First-principles data

With PBEsol, we obtain for rubidium sodium rhodium bromide (Rb2NaRhBr6) (space group P-3m1) a bulk modulus of 9 GPa.
With SevenNet-0 (machine-learned potential), we obtain for YSc3C2S2 (space group P3m1) a volume of 16.3 Å³ per atom.
With TASK, we obtain for Na4OBrI (space group I4mm) (remark: doubtful) a hole mass (harmonic mean over directions) of 3.792 m_e.
With r2SCAN, we obtain for hafnium carbide (Hf2C) (space group P-31m) (fixed Ta2C cell) a lowest optical phonon at the zone centre (negative if imaginary) of 65.09 cm⁻¹.
Calculations on MgZn2SSe2 (space group Cm) with PET-MAD-S 1.6 (machine-learned potential) yield a bulk modulus of 60 GPa.
With SCAN+rVV10, we obtain for rubidium barium strontium antimonide (Rb2BaSrSb2) (space group P-4m2) a hole mass (harmonic mean over directions) of 1.124 m_e.
Calculations on P2Se3 (space group P-3m1) (fixed As2Se3 cell) with HSE06+D3(BJ) yield a calculated band gap of 0.43 eV.
Calculations on iridium aluminum fluoride (IrAlF6) (space group R-3) with SCAN+rVV10 (remark: doubtful) yield a hole mass (harmonic mean over directions) of 8.010 m_e.
Calculations on lithium ruthenium fluoride (LiRuF6) (space group P312) (ε_biax = +3% in the (11-20) plane, all other strains zero) with PBEsol yield a lowest optical phonon at the zone centre (negative if imaginary) of 101.8 cm⁻¹.
Calculations on yttrium indium bismuth oxide (Y6InBiO2) (space group Fm-3m) with TPSS yield a volume of 21.8 Å³ per atom.
With LDA, we obtain for YInP2O8 (space group I-4m2) a formation energy of -2.88 eV per atom.
With rigid-ion Morse (force field), we obtain for Zn2SiO4 phase III (under +3% shear between [001] and [010]) an energy relative to the unstrained cell of 1.287 meV/atom and a shear stress of 1.133 GPa.
With r2SCAN, we obtain for Cu2ZnGeS2Te2 (space group Fmm2) (under 4 GPa pressure) a lattice constant a of 7.768 Å, a lattice constant b of 7.963 Å, a lattice constant c of 11.09 Å, a density of 5.659 g/cm³, a mean distance to the nearest neighbour of 2.339 Å and a mean distance from the Ge site to its 4 nearest neighbours of 2.415 Å.
Measurements on Sc2MgS4 (Fd-3m) find a band gap of 3.0 eV (powder, 300 K, optical). With HSE06, we obtain for scandium magnesium sulfide (Sc2MgS4) (space group R3m) a calculated smallest direct gap of 2.637 eV.
Calculations on intermetallic Mn3Pt2 (space group P4/mmm) with OFR2 (remark: not the ground state; doubtful) yield a net magnetic moment of 1.84 μB per atom.
With HSE06, we obtain for intermetallic NbTaCo (space group Imma) (fixed NbTaV cell) a calculated band gap of 0.00 eV.